DFT results

DFT-PBE run on PbAg4Sb2 (R-3m) finished: volume = 24 Å³ per atom
DFT-PBEsol run on zirconium titanium palladium silicide (Zr₂TiPdSi₄) (Pm), +1.2% biaxial strain parallel to (010) finished: volume = 16 Å³ per atom
EAM (force field) run on Fe₄Co₃Pd intermetallic (Im3̄m) finished: volume = 12 Å³ per atom
DFT-PBEsol run on In₄Sb₃I₃ (P2/m), -0.75% biaxial strain parallel to (001) finished: volume = 33 Å³ per atom
GFN1-xTB (tight binding) run on Ge3Si5 (Pmm2), +3% biaxial strain in the (001) plane finished: volume = 23 Å³ per atom
DFT-PBE run on CaF2-type CoSi₂, P = 1.5 GPa finished: volume = 13 Å³ per atom [measured: CoSi2 (Fm-3m) at ambient pressure: volume = 12.87 Å³/atom (diffraction)]
PET-OMat-S (machine-learned potential) run on Ti3Mo3Al2C4 (P-3m1), at 12 GPa finished: volume = 12 Å³ per atom
DFT-PBE run on potassium magnesium hafnium oxide (K₂MgHfO₄) (C2/m), uniaxial [001] strain of +1% finished: volume = 14 Å³ per atom
DFT-PBE run on potassium copper iodide (KCuI₃) (P6₃/mmc) finished: volume = 37 Å³ per atom
Tersoff (force field) run on ordered Si₀.₅Ge₀.₅ (Pmma), uniaxial [001] strain of +1.2% finished: volume = 21 Å³ per atom
DFT (LDA) run on Hg₃CdS₃Se (Amm2) finished: volume = 25 Å³ per atom
PET-OMat-S+D3(BJ) (machine-learned potential) run on manganese bismuth telluride (MnBi₂Te₄) (R3̄m), uniaxial [112̄0] strain of -4.5% finished: volume = 30 Å³ per atom [measured: unstrained MnBi2Te4 (R-3m): volume = 31.69 Å³/atom (diffraction)]